Calculated properties

At the r2SCAN meta-GGA level, a (331)-oriented surface of NaCl-type VH shows a work function of 4.13 eV.
According to r2SCAN meta-GGA, ZnMn2Te4 in #227 has a volume of 27.4 Å³/atom.
At the r2SCAN meta-GGA level, Hf3P2 in Pnma shows a volume of 17.9 Å³/atom. In the lab, it shows a volume of 17.84 Å³/atom (293 K, diffraction).
At the a hydrogen-like model (on r²SCAN's band mass) level, a F interstitial defect (F_{i}) in PdGe64 in #166 (remark: a hydrogen-like estimate) shows a defect's acceptor level, above the valence-band top of 0.02 eV and a defect's deepest level, from the nearer band edge of 0.02 eV.